As measured, HfO2 (P21/c) has a volume of 11.53 Å³/atom (diffraction). When hafnium(IV) oxide in P4₂/nmc is calculated with DFT (PBEsol), the volume is 11 Å³/atom.